Simulation summary

At the TASK level, InAl2N3 (Cmc21) shows a theoretical TASK band gap indirectness (E$_{dir}$ − E$_{g}$) of 0.00 eV.
According to Meep, on r2SCAN, tetragonal Mg$_{2}$InGe$_{2}$ (P4/mbm, No. 127) has a wire-grid PER at 193 nm of 6.1 dB and a transmittance of the wire-grid polariser at a wavelength of 193 nm of 27 %.
According to Meep, on r2SCAN, monoclinic La$_{4}$Co$_{2}$Sn$_{5}$ (C2/m, No. 12) has a wire-grid PER at 365 nm of 29.5 dB and a transmittance of the wire-grid polariser at a wavelength of 365 nm of 65 %.
At the r2SCAN meta-GGA level, tetragonal Ca$_{2}$Pt$_{7}$HgP$_{3}$ (I$\bar{4}$m2, No. 119) shows a B$_{0}$ of 161 GPa.
According to r2SCAN+rVV10, the (112) surface of Bi2CuO4 (P4/ncc) has a specific surface energy of 0.8 J/m².
At the r2SCAN, at 300 K with vibrations level, orthorhombic ErIrGe$_{2}$ (Immm, No. 71) shows a V(300 K) from r2SCAN with phonon contributions of 18.77 Å^3/atom. In the lab, it shows a volume of 18.43 Å³/atom (diffraction).
At the r2SCAN meta-GGA level, a (20$\bar{2}$1) slab of trigonal strontium orthogermanate (P$\bar{3}$m1, No. 164) shows a specific surface energy of 0.9 J/m².
At the r2SCAN+rVV10 level, monoclinic TiGeTe$_{6}$ (C2/m, No. 12) shows a mass per unit volume of 6.18 g/cm3, a signed distance to the hull of all other phases (positive above) of -13 meV atom⁻¹ and an E$_{coh}$ of 3.34 eV atom⁻¹. Experimentally, TiGeTe6 (monoclinic) has a density of 6.39 g/cm³ (single crystal, 113 K, X-ray density).
At the HSE06 hybrid DFT level, rhombohedral SrAl$_{2}$As$_{2}$O$_{7}$ (R32, No. 155) shows a net magnetic moment μ of 0.0 μB per atom.
At the r2SCAN+rVV10 level, a (11$\bar{2}$0) slab of rhombohedral Zn$_{2}$TeSe (R3m, No. 160) shows a specific surface energy of 0.4 J/m².
At the full matrix elements in PBEsol, on HSE06's bands level, monoclinic Al$_{5}$As$_{3}$Se$_{3}$ (Cm, No. 8) (carriers: both) shows a full-matrix-element electron mobility of 250 cm²/(V s) and a hole mobility μ$_{h}$ (full matrix elements) of 9 cm²/(V s).
At the HSE06 hybrid DFT level, orthorhombic lanthanum dititanate (Cmc2$_{1}$, No. 36) shows a ΔH$_{f}$ of -3.5 eV atom⁻¹.
At the r2SCAN meta-GGA level, cubic CaV$_{4}$S$_{8}$ (F$\bar{4}$3m, No. 216) shows an atomic volume of 20 Å^3/atom.
According to an optimally tuned hybrid with spin-orbit coupling, Mg4Te3Se (P-4m2) has a theoretical bandgap energy of 3.7 eV.
According to a calculation of the electrons' pair interaction (RPA screening on LDA's bands, with Morel-Anderson retardation), B1 scandium monosulfide has a μ* (ħω_ph = 25 meV) of 0.10.
At the r2SCAN meta-GGA level, Sc6BeTe2 (P-62m) shows a logarithmic average phonon frequency ω$_{log}$ in r2SCAN of 14.5 meV, a London magnetic penetration depth of the defect-free crystal from r2SCAN of 105 nm, a coherence length ξ of the defect-free superconductor calculated with the r2SCAN functional of 139 nm, a spread of SC gap Δ(k) over the FS, r2SCAN of 97 % and a λ⟨ω²⟩ (r2SCAN) of 273 meV².